η-AuSn4 [Ccce, #68] by OFR2 => volume 24.8 Å³ per atom [experiment: AuSn4 (Aea2): volume 24.84 Å³/atom (diffraction)]
Tl2TeI6 [P21/c] by DFT-PBEsol => volume 39.0 Å³ per atom [experiment: volume 40.12 Å³/atom (diffraction)]